Computed values

WC predicts that RuCoSi2 in P4/mmm has a density of electronic states g(E) within roughly 0.2 eV on either side of the Fermi level of 0.453 states/eV per atom and an average band velocity magnitude at E<sub>F</sub> of 3.935 10⁵ m/s. rev-vdW-DF2 gives a Cu atom occupying a Pd lattice site in PtPdSe<sub>4</sub> in P2<sub>1</sub>/c (sublattice concentration 1/4) a ΔE<sub>sub</sub> of 0.72 eV. MACE-MPA-0 (machine-learned potential) predicts that an O atom occupying a N lattice site in NbZrN<sub>2</sub> in P-6m2 (sublattice concentration 1/18) has a ΔE<sub>sub</sub> of -1.15 eV. r2SCAN meta-GGA gives a sheet of Sn4Se3S5 in Cm (2 layers) (remark: doubtful) an ionization energy of 6.60 eV. DFT (PBEsol) gives Al substituting for Co (site 1 of 4) in TiTa2NbCo8 in P3m1 (4.17% Al) an a-axis length of 4.710 angstrom, a lattice constant c of 7.598 angstrom, an average distance from the dopant site to its 6 nearest neighbors of 2.382 angstrom and a relative change in mean atomic volume of 0.796 %. DFT (PBE) predicts that a N atom occupying an O lattice site (5-fold site) in BaBe<sub>3</sub>O<sub>4</sub> in P-62c (sublattice concentration 1/32) has a net spin magnetisation per cell of 1 μB and a largest on-site spin moment of 0.495 μB. DFT (PBEsol) gives Sb substituting for Te (site 1 of 4) in SnGe4SeTe4 in Cm (1 in 12) a ΔE<sub>sub</sub> of 0.63 eV. vdW-DF-cx gives a (100) slab of ReVSi₄ (~8 Å thick ({001} of the parent tetragonal lattice), outermost Si replaced by Ge) a density of electronic states g(E) within roughly 0.2 eV on either side of the Fermi level of 0.739 states/eV per atom. DFT (PBEsol) predicts that L12 Fe3Ni in Pm-3m has a total magnetic moment per atom of 1.59 μ_B/atom. r2SCAN+rVV10 predicts that a (001) slab of rock-salt vanadium(IV) carbide in Fm-3m (thickness t = 22.6 Å) has a density of electronic states g(E) within roughly 0.2 eV on either side of the Fermi level of 0.546 states/eV per atom. DFT-LDA predicts that AlGaO<sub>3</sub> in Cm has an atomic volume of 9.8 A^3/atom. WC predicts that a (110) slab of AgCuZn<sub>2</sub> in P4/mmm (thickness t = 6.4 Å) (remark: doubtful) has a density of electronic states g(E) within roughly 0.2 eV on either side of the Fermi level of 0.299 states/eV per atom. PBE+D3(BJ) predicts that Sb<sub>2</sub>STe<sub>2</sub> in R3m has a formation enthalpy of -0.17 eV/atom. rSCAN predicts that a (111) slab of NaTl-type LiCd in Fd-3m (thickness t = 3.8 Å) (remark: doubtful) has a density of electronic states g(E) within roughly 0.2 eV on either side of the Fermi level of 0.270 states/eV per atom. DFT (PBE) gives a (010) slab of Hf<sub>4</sub>CN<sub>3</sub> in C2/m (thickness t = 6.5 Å) a surface energy γ of 2.99 J m⁻². rSCAN gives LiGaO2 in P4/mmm an atomic volume of 8.3 A^3/atom. In experiments on LiGaO2 (Pna21), the volume is 10.75 Å³/atom (diffraction). DFT (PBE) predicts that a (11-20) slab of layered lithium niobite (thickness t = 7.2 Å) (remark: doubtful: it includes the strain energy of another functional's geometry) has a surface energy γ of 2.17 J m⁻². DFT (PBE) predicts that LiNO₂(1 1 0) in Imm2 (13.9 Å slab) has an electron affinity of 4.21 eV. HSE06@PBE gives a (0001) slab of quartz-type germanium(IV) oxide (thickness t = 7.7 Å) a theoretical bandgap energy of 4.22 eV. When bulk GeO2 (hexagonal, quartz type, P3121) is measured, the band gap is 6.6 eV. PBE+rVV10L+U gives a two-dimensional (2D) nanosheet of chromium thiobromide in Pmmn (1 layer thick) a total magnetic moment per atom of 1.00 μ_B/atom. r2SCAN+rVV10 gives an As atom occupying a C lattice site (next to 1 Hf and 3 Si) in HfSiC<sub>2</sub> in R3m (sublattice concentration 1/14) (remark: doubtful: it includes the strain energy of another functional's geometry) a ΔE<sub>sub</sub> of -0.27 eV. HSE06@PBE predicts that the (11-20) surface of GaAlPSb in R3m (6.2 Å film) has an ionization energy of 5.35 eV. r2SCAN+rVV10 gives Li substituting for Zn in Mg2ZnO3 in P2/m (1 in 8) a net spin magnetisation per cell of 1 μB and a largest on-site spin moment of 0.085 μB. DFT (PBE) gives molybdenum tetraboride in Immm a density of electronic states g(E) within roughly 0.4 eV on either side of the Fermi level of 0.103 states/eV per atom. DFT (PBE) predicts that a two-dimensional (2D) nanosheet of Hf<sub>2</sub>SnS<sub>6</sub> has an average electron effective mass of 0.45 mₑ. SevenNet-l3i5+D3(BJ) (machine-learned potential) predicts that a P atom occupying a S lattice site in Mo<sub>2</sub>SSe<sub>3</sub> in P-6m2 (sublattice concentration 1/6) has a ΔE<sub>sub</sub> of 0.97 eV. DFT (PBE) predicts that a neutral Ge vacancy in B20 CoGe in P213 (32-atom cell, Ge-rich) (remark: doubtful: it includes the strain energy of another functional's geometry) has a ΔE<sub>f</sub> of 1.42 eV. BLYP predicts that Na8Tl2Cl7FBr2 in Pm has a harmonic average of the effective mass of holes over crystal directions of 1.267 mₑ. SevenNet-l3i5 (machine-learned potential) predicts that a (010) slab of K<sub>2</sub>BiSbTe<sub>4</sub> in C2/m (thickness t = 11.2 Å) has a surface energy γ of 0.26 J m⁻². DFT (PBEsol) predicts that a Nb atom occupying a Ta lattice site (next to 2 As and 4 P) in Ta<sub>2</sub>AsP in Imm2 (Nb doping level: 25%) has a density of electronic states g(E) within roughly 0.4 eV on either side of the Fermi level of 0.206 states/eV per atom. MACE-MPA-0 (machine-learned potential) gives a (10-10) slab of Ti<sub>2</sub>NbAl<sub>3</sub> in P-3m1 (thickness t = 15.6 Å) a surface energy γ of 1.68 J m⁻². optB88-vdW predicts that WMoTeSSe2 in Pm (remark: doubtful: it includes the strain energy of another functional's geometry) has an alloy formation enthalpy from the Pm parent compounds WMoS<sub>2</sub>Se<sub>2</sub> and WMoTe<sub>2</sub>Se<sub>2</sub> of 13.91 meV atom⁻¹.